Computed values

At the r²SCAN level, Y3SnSe2 (C2/c) shows a modulus of rigidity (G) of 44 GPa and a modulus of elasticity of 109 GPa.
According to HSE06, K3AlTe3 (P21/c) has a volume per atom of 39.7 Å3/atom.
According to r²SCAN, Sr6YSc(BO3)6 (R-3) has a maximum directional lattice thermal conductivity at 300 K from the Boltzmann transport equation with r2SCAN of 1.77 W/(m·K).
At the r²SCAN level, Rb3BS3 (P21/c) shows a volume per atom of 30.2 Å3/atom. Experiment gives it a volume of 29.69 Å³/atom (diffraction).
According to the Boltzmann equation for a metal (on r2SCAN's electron-phonon coupling, with PBEsol's spin-orbit correction), C49 HfSi2 (Cmcm) has an electron mean free path at 300 K of 13.4 nm, a resistivity due to electron-phonon scattering at 300 K of 18.20 micro-ohm cm, a ρ(300 K) for 8 nm × 8 nm wire (r2SCAN, SOC-corrected where applicable) of 30.9 micro-ohm cm, a Drude momentum relaxation time of electrons at 300 K in r2SCAN, with any spin-orbit coupling correction included of 18.1 fs, a ratio of worst-direction to best-direction resistivity in r2SCAN, after any SOC correction of 3.18 and a r2SCAN electron-phonon resistivity at 300 K in the lowest-resistivity direction, including any SOC correction of 12.85 micro-ohm cm. As measured, it has a resistivity of 62 μΩ cm (bulk material, depends strongly on preparation).
At the r²SCAN level, Zn2Ge2AsP3(40-1) surface (C2) shows a surface energy of 0.88 J/m2.
At the r2SCAN+rVV10 level, Dy3SbO3 (C2/m) shows a heat of formation of -3.20 eV per atom.
According to anisotropic Eliashberg theory in r2SCAN, Y8As4S3 (C2/m) has a r2SCAN superconducting critical temperature from the anisotropic Eliashberg equations of 0.2 K.
According to r2SCAN+rVV10, BiSiTe3 (P-31m) has a density of 6.12 g/cc, a signed distance to the hull of all other phases (positive above) of -38 meV atom⁻¹ and a crystal binding energy relative to isolated atoms of 3.19 eV per atom.
According to HSE06, zinc-blende AlAs (F-43m) has a κL along a at 300 K (HSE06, BTE) of 98.08 W/(m·K), a HSE06-BTE κl ∥ b at 300 K of 98.08 W/(m·K), a κL along c at 300 K (HSE06, phonon BTE) of 98.08 W/(m·K), a MFP below which phonons contribute 50% of κ_lat at 300 K (HSE06, BTE) of 381.6 nm, an average lattice thermal conductivity without isotope scattering at 300 K from the Boltzmann transport equation using HSE06 of 98.08 W/(m·K) and a Γ_4ph/Γ_total of heat-carrying modes (300 K, BTE, HSE06) of 17.0 %. When it is measured, the thermal conductivity is 84 W/(m K) (bulk, approximate value) and the thermal conductivity is 91 W/(m K) (300 K, handbook value).
According to Boltzmann transport at a constant relaxation time (r2SCAN's bands fitted to HSE06's, with spin-orbit coupling), ZnGeAsP (I212121) (temperature: 600, bands: hse06, doping: 19) has a CRTA Seebeck coefficient α at 600 K for 10¹⁹ cm⁻³ electron doping of -394 μV K⁻¹, an electron inertial (conductivity) effective mass at 600 K for n = 10¹⁹ cm⁻³ of 0.27 m₀, a Nv*K* (n-type, 10¹⁹ cm⁻³, 600 K) of 8.0, a maximum n-type power factor at 600 K (τ = 10 fs) of 64.1 μW/(cm K²), a maximum n-type power factor along the best axis at 600 K (τ = 10 fs) of 67.5 μW/(cm K²) and an n-type PF_best/PF_worst at 600 K and the optimal doping for the best axis of 1.1.
According to r²SCAN, wurtz-stannite Cu2CdSiS4 has a heat of formation of -0.64 eV per atom.
According to r²SCAN, Y4Sb3Se (Cmmm) has a magnetic moment per atom of 0.00 Bohr magnetons per atom.
At the HSE06 level, PrPdH4 (Cmcm) shows a heat of formation of -0.54 eV per atom.
At the r2SCAN+rVV10 level, Y5Ga2Sb2 (Cmce) shows a modulus of rigidity (G) of 36 GPa and a modulus of elasticity of 93 GPa.
At the r²SCAN level, Zr3TiN4 (Cmmm) (spin-orbit: if heavy) shows an e-ph-limited resistivity at 300 K, minimised over current direction of 19.19 micro-ohm cm, a resistivity anisotropy ρ_max/ρ_min of 1.08, a r2SCAN Ziman electron-phonon resistivity at 77 K, SOC-corrected where applicable of 2.12 micro-ohm cm, a d ln ρe-ph/dT at T = 300 K (r2SCAN, SOC-corrected where applicable) of 0.411 % per K, a Drude momentum relaxation time of electrons at 300 K in r2SCAN, with any spin-orbit coupling correction included of 4.1 fs and a ħω_p (r2SCAN, incl. any SOC correction) of 7.69 eV.